Simulation summary

Crystal & Space group & Method & Calculated electronic band gap [eV] & experimental value \\
\hline
boron thiophosphate & #23 & hybrid DFT (HSE06) & 3.09 & BPS4 (alloy, Ibam): band gap 3.3 eV (UV-vis-NIR spectroscopy) \\
Na$_2$Pb$_2$O$_3$ & #199 & DD-r²SCANH with spin-orbit coupling & 1.70 & - \\
CsSrCuC$_4$ & #8 & hybrid DFT (HSE06) & 3.61 & - \\
PCl5 & Cmm2 & r²SCAN+D4 & 2.89 & - \\
MnS2 & Fd-3m & r²SCAN+rVV10 & 0.00 & MnS2 (Pa-3): band gap 2.0 eV (approximate value quoted from Zhou et al.) \\
barium metasilicate & #62 & hybrid DFT (HSE06) & 5.93 & - \\
Y$_3$Ir$_2$ & #148 & DFT (r2SCAN) & 0.00 & Y3Ir2 (I4/mcm): band gap 0 eV (a metal, no gap) \\
CaBiWO$_4$(AsO$_4$) & #82 & hybrid DFT (HSE06) & 4.21 & - \\
alpha-SnSe & Pnma & hybrid DFT (HSE06) & 1.19 & band gap 0.86 eV (orthorhombic Pnma layered, 300 K, earlier reports) \\
Cu$_2$MgTiO$_4$ & #12 & DFT (r2SCAN) & 1.00 & - \\
HgAl$_2$O$_4$ & #12 & DD-r²SCANH with spin-orbit coupling & 5.19 & - \\
magnesium dinitrate & #205 & hybrid DFT (HSE06) & 5.97 & - \\
YAgZnAs2 & P3m1 & r²SCAN+rVV10 & 0.59 & - \\
KHCl$_2$ & #194 & hybrid DFT (HSE06) & 6.33 & - \\
sodium cobalt oxide & #227 & DFT (r2SCAN) & 1.85 & - \\
PbHgF$_3$ & #139 & hybrid DFT (HSE06) & 3.51 & - \\
FeCoGaGe & #216 & DFT (r2SCAN) & 0.00 & - \\
ordered Zr$_{0.5}$Ti$_{0.5}$Se$_2$ & #10 & HSE06+D3 & 0.07 & - \\
Ca2BN2(N3) & Pmmm & hybrid DFT (HSE06) & 3.53 & - \\
BeGeP$_2$ & #33 & DFT (r2SCAN) & 1.02 & - \\
CsLiHgCl$_4$ & #82 & HSEsol & 4.66 & - \\
TaWB & #127 & DFT (r2SCAN) & 0.00 & - \\
K$_2$BaMo$_2$O$_8$ & #166 & DFT (r2SCAN) & 4.89 & - \\
NaBaAs & #194 & r²SCAN+rVV10 & 0.89 & - \\
bismuth orthoborate & #182 & hybrid DFT (HSE06) & 3.82 & - \\
RbBeSb & #12 & hybrid DFT (HSE06) & 1.42 & - \\
Li$_3$Cu$_2$Cr$_5$Se$_{10}$ & #160 & r²SCAN+rVV10 & 0.00 & - \\
PbSiF6 & R-3m & DFT (r2SCAN) & 6.69 & - \\
Cs$_4$SnSeCl$_4$ & #11 & hybrid DFT (HSE06) & 2.42 & - \\
AgCuAl$_2$Te$_4$ & #82 & hybrid DFT (HSE06) & 2.13 & - \\
lanthanum dioxide carbonate & #8 & r²SCAN+rVV10 & 4.35 & - \\
NaOH·2H2O & Pmm2 & r²SCAN+rVV10 & 4.41 & - \\